Simulation summary

Compound & Symmetry & Case & Theory & Remark & Result & experiment \\
\hline
CaLa2GeN & P4/mmm & on the lattice of CaLa2SnN & hybrid DFT (HSE06) & - & softest optical mode frequency at q = 0 (negative if unstable) 62.74 cm^-1 & - \\
Li2TeSeO6F2 & Cm & - & r2SCAN+D4 & - & static εr 5.5 & - \\
Sr-Zn compound Sr3Zn & P4/mmm & - & BEEF-vdW & - & density of states within about 0.4 eV of the Fermi energy 1.054 states/eV per atom & - \\
CaYB2O6 & R-3 & - & BLYP & - & computed band gap 0.00 eV & - \\
Ge3Si4C7 & R3m & - & MACE-MPA-0 (machine-learned potential) & without LO-TO splitting & maximum zone-center phonon frequency (no LO-TO splitting) 819 cm^-1 & - \\
BaAl2Ge2 & I4/mmm & - & DFT (PBEsol) & - & formation energy per atom -0.44 eV/atom & - \\
gold rhodium oxide AuRhO2 & P6_3/mmc & - & SevenNet-l3i5 (machine-learned potential) & without LO-TO splitting & maximum zone-center phonon frequency (no LO-TO splitting) 680 cm^-1 & - \\
Ti2NbAl3 & P-6m2 & - & hybrid DFT (HSE06) & - & density of states within about 0.2 eV of the Fermi energy 0.800 states/eV per atom & - \\
ordered In0.75Ga0.25Sb & I-42m & - & hybrid DFT (HSE06) & without LO-TO splitting & maximum zone-center phonon frequency (no LO-TO splitting) 205 cm^-1 & - \\
Ta3NbNi2 & Fmm2 & - & DFT (PBEsol) & - & atomic volume 15.2 A^3/atom & - \\
TiF2 (titanium difluoride) & R3m & - & HSE06+D3 & - & computed minimum direct energy gap 2.301 eV & - \\
yttrium aluminum nitride YAl2N3 & Imm2 & - & DFT (PBEsol) & - & static εr 11.6 & - \\
In3GaSb2 & P-3m1 & - & DFT (r2SCAN) & - & formation energy per atom 0.06 eV/atom & - \\
ordered HgSe0.375Te0.625 & P3m1 & - & DFT (PBEsol) & - & single-crystal elastic constant C44 11.31 GPa; isotropic Poisson ratio (VRH) 0.364; longitudinal acoustic velocity (polycrystalline average) 2.792 km s⁻¹; polycrystalline transverse sound velocity 1.291 km s⁻¹; Debye temperature ΘD from the average sound velocity 135.9 K & - \\
strontium magnesium copper germanide SrMgCu2Ge2 & P-3m1 & - & DFT (PBEsol) & - & softest optical mode frequency at q = 0 (negative if unstable) 81.56 cm^-1; ab-plane electron-phonon resistivity at 300 K 15.76 μΩ cm; c-axis resistivity due to electron-phonon scattering at 300 K 25.84 μΩ cm; electron-phonon coupling strength λ 0.353; average distance an electron travels between collisions at 300 K 8.777 nm & - \\
CdSnAsSb & R3m & - & DFT-LDA & - & formation energy per atom 0.02 eV/atom & - \\
iridium aluminum oxide IrAlO4 & I4_1md & - & DFT (PBEsol) & doubtful & electrical resistivity at 300 K 30.2 μΩ cm & - \\
Hf2N2AtBr & C2/c & - & PET-MAD-S 1.6+D3(BJ) (machine-learned potential) & - & GH 20.34 GPa; VRH Young's modulus 51.27 GPa; ω_max(Γ) of the simulation cell 765.0 cm^-1; energy relative to the composition-weighted average of HfNAt and HfNBr in their Pmmn forms 0.618 meV per atom; isotropic Poisson ratio (VRH) 0.260 & - \\
In5AlN3P3 & P3m1 & +5.4% shear strain between [0001] and [1-100] & DFT (PBEsol) & - & softest optical mode frequency at q = 0 (negative if unstable) 32.48 cm^-1 & - \\
Cd4ZnHgSe6 & Cm & - & HISS+SOC & - & atomic volume 27.4 A^3/atom & - \\
RbMg4PAs2 & P4/mmm & - & optPBE-vdW & without LO-TO splitting & maximum zone-center phonon frequency (no LO-TO splitting) 316 cm^-1 & - \\
Zr2Hf3Ir & R-3m & - & DFT (PBEsol) & - & single-crystal elastic constant C33 256.3 GPa; single-crystal elastic constant C44 62.71 GPa; unscreened plasma energy averaged over polarisation directions 3.509 eV; ħω_p,ab 3.228 eV; bare c-axis plasma frequency ωp,c 4.014 eV; direction-averaged ρλ 14.20 10⁻¹⁶ Ω m² & - \\
Ag-Cu-Al compound AgCuAl & Fmmm & - & hybrid DFT (HSE06) & - & computed band gap 0.00 eV & - \\
yttrium scandium carbide Y2Sc6C & Fm-3m & on the lattice of Y2Sc6O & DFT (r2SCAN) & doubtful & electrical resistivity at 300 K 123.7 μΩ cm & - \\
BaCaLa2Rh & P4/mmm & - & PET-OMAD-S (machine-learned potential) & without LO-TO splitting & maximum zone-center phonon frequency (no LO-TO splitting) 169 cm^-1 & - \\
Sn4CGe3 & P3m1 & - & GFN1-xTB (tight binding) & - & softest optical mode frequency at q = 0 (negative if unstable) 11.58 cm^-1 & - \\
barium strontium oxide Ba3Sr4O7 & Immm & - & DFT (PBEsol) & - & atomic volume 18.5 A^3/atom & - \\
face-centered cubic zinc & - & - & DFT-LDA & - & atomic volume 12.9 A^3/atom & Zn (P63/mmc): volume 15.21 Å³/atom (diffraction) \\
aluminum indium vanadium oxide AlInV2O8 & C2/m & - & PET-OMAD-S+D3(BJ) (machine-learned potential) & - & polycrystalline transverse sound velocity 3.429 km s⁻¹; Debye temperature ΘD from the average sound velocity 498.0 K & - \\
magnesium mercury zinc telluride MgHg2ZnTe4 & R3m & - & DFT (r2SCAN) & - & softest optical mode frequency at q = 0 (negative if unstable) 18.55 cm^-1 & - \\
Cu3In3SiSe8 & P-4 & on the lattice of Cu3Ga3SiSe8 & PET-OMAD-S (machine-learned potential) & - & softest optical mode frequency at q = 0 (negative if unstable) 37.52 cm^-1 & - \\
AgGaSSe & I2_12_12_1 & - & DFT (r2SCAN) & - & atomic volume 23.1 A^3/atom & - \\